First-principles data

Mg2O5Sr3 (001) surface in #71 | DFT-r2SCAN | ionization potential 3.6 eV
Bi5Cd2Ga in #8 | r²SCAN+rVV10 | density 9.48 g/cm³ | energy above competing phases 108 meV/atom | cohesive energy 2.20 eV/atom | states at Fermi level 0.32 per eV per atom
Mn2VO5 in C2/c | r²SCAN+rVV10 | bulk modulus 117 GPa
iron hemiboride in #140 | DFT-PBEsol | volume 9 Å³/atom [observed: volume = 9.24 Å³/atom (diffraction)]